Simulation summary

- Ca3NSb (P63/mmc): r²SCAN minimum optical phonon frequency ω_min at the Γ point (imaginary modes negative) 58.31 cm^-1
- ZnHg3CdS5 (Imm2, No. 44), at 2 GPa: r²SCAN (remark: without LO-TO splitting) highest optical phonon frequency at Γ 301 cm^-1
- CuGaC4P2N2 (Cmm2): GGA-PBEsol electron effective mass 1.63 m_e
- Mg2In (P-62m): vdW-DF2 computed bandgap energy 0.00 eV [experiment: band gap 0 eV (a metal, no gap)]
- Nb4TaCN4 (P-6m2): PET-OMat-S (machine-learned potential) volume per atom 11.2 A^3/atom
- SnHgAg2S2Te2 (Fmm2, No. 42): HSE06 enthalpy of formation -0.25 eV atom⁻¹
- NiRh3Ca2 (R-3m, No. 166), -2% uniaxial strain along [1-100]: r²SCAN+rVV10 volume per atom 16.6 A^3/atom
- Cd2Nb2O7 (Fd-3m): HSE06+BSE refractive index at 589 nm including excitonic effects 2.508
- r-BN, at 4.5 GPa: LDA computed minimum direct band gap 4.647 eV [experiment: BN (hexagonal layered, P63/mmc): smallest direct gap 6.36 eV (film, 300 K, photocurrent excitation spectroscopy)]
- KFrCl2 (R-3m, No. 166): r²SCAN+D3(BJ) ⟨ε∞⟩ 2.413, n∞ (orientational average) 1.554, birefringence Δn (ne − no) 0.008
- Tl2H2I3Br (Fmm2, No. 42): HISS (remark: without LO-TO splitting) highest optical phonon frequency at Γ 1816 cm^-1
- BaSbO3 (R-3, No. 148): MACE-MPA-0 (machine-learned potential) enthalpy of formation -2.17 eV atom⁻¹
- InGaAl2P3As (Cm): GGA-PBEsol enthalpy of formation -0.41 eV atom⁻¹
- Cu2AgAsS4 (I-42m, No. 121): PBEsol+U harmonic average of the effective mass of holes over crystal directions 0.255 m_e
- Hf2PbSrO6 (Imm2, No. 44), +1% uniaxial strain along [001]: GGA-PBEsol minimum optical phonon frequency ω_min at the Γ point (imaginary modes negative) 40.63 cm^-1, ⟨ε∞⟩ 5.418, n∞ (orientational average) 2.328
- Ca2Pt3Sn (R-3m): GGA-PBEsol elastic stiffness constant C33 223.7 GPa, elastic stiffness constant C44 36.96 GPa, directionally averaged bare plasma frequency 5.057 eV, intraband plasma frequency ωp (E ∥ ab) 3.949 eV, c-axis Drude plasma frequency 6.747 eV, direction-averaged resistivity scaling figure of merit (ρ0λ) 12.78 10⁻¹⁶ Ω m²